Simulation summary

PbTiI6 (P-1)
functional: r2SCAN+rVV10
shear modulus G: 9 GPa
Young modulus: 23 GPa

Hf$_8$O$_{13}$Se$_3$ (P1)
functional: HSE
calculated energy gap: 3.43 eV

Ga$_2$MgO$_4$ (Imma)
functional: HSE
calculated lowest direct bandgap: 4.60 eV
calculated band gap with SOC: 4.60 eV
mass per unit volume: 5.30 g cm⁻³
energy above the convex hull of competing phases: 7 meV/atom
expt.: Ga2MgO4 (spinel, Fd-3m): density = 5.317 g/cm³ (single crystal, X-ray density)

α-Bi$_2$O$_3$
functional: r²SCAN
bulk modulus K: 55 GPa
expt.: bulk modulus = 85.4 GPa (alpha, monoclinic, powder, 300 K, high-pressure synchrotron XRD)

W$_4$Bi$_8$Te$_2$O$_{29}$ (P1)
functional: r2SCAN+U
V/N: 13.8 A^3/atom

Zr3Sb (I-4), interstitial O
functional: r²SCAN
binding energy of a single interstitial O atom: 5.01 eV
lattice volume expansion due to a single oxygen interstitial: 8.3 Å^3
Δμ$_{tot}$ of the cell upon incorporation of a single O atom: 0.00 μB

(0001)-oriented Co$_{11}$Dy$_3$B$_4$ surface (P6/mmm)
functional: r²SCAN
r2SCAN energy change on adsorption of NH$_3$ without dissociation: -0.90 eV

(100)-oriented Mo$_{12}$CrFe$_7$O$_{48}$ surface (P1)
functional: r2SCAN+U
adsorption energy E$_{ads}$ of H$_2$O on a surface metal or metalloid cation: -0.92 eV
adsorption energy E$_{ads}$ of NH$_3$ on a surface metal or metalloid cation: -1.30 eV
E$_{ads}$(H$_2$O) − E$_{ads}$(NH$_3$) on a metal or metalloid ion: 0.38 eV

SbSeO$_3$F$_3$ (P$\bar{3}$)
functional: vdW-DF-cx
magnetic moment: 0.00 μB per atom

Ni$_{12}$TaTi$_3$ (P$\bar{6}$m2)
functional: r²SCAN
magnetic moment: 0.00 μB per atom

Ta$_2$Ca$_4$O$_9$ (P3c1)
functional: G0W0 from r2SCAN
one-shot GW band gap: 6.32 eV

(0001)-oriented GaHf$_3$C$_2$ surface (P6$_3$/mmc)
functional: r²SCAN
specific surface energy: 2.14 J/m2

La$_4$Si$_3$O$_{12}$ (I$\bar{4}$3d)
functional: r²SCAN
remark: with most of the surface rearranged
flatness of the equilibrium crystal shape: 1
elongation of the equilibrium crystal shape: 1
equilibrium morphology sphericity: 0.96

(10$\bar{1}$)-oriented Sn$_5$ZrCdO$_{13}$ surface (C2/m)
functional: r²SCAN
specific surface energy: 1.26 J/m2

Nb$_2$MoO$_{14}$S$_2$ (R$\bar{3}$)
functional: HSE
calculated lowest direct bandgap: 2.80 eV
calculated band gap with SOC: 2.75 eV

SnTeO4F2 (P21/c)
functional: r2SCAN+rVV10
magnetic moment: 0.00 μB per atom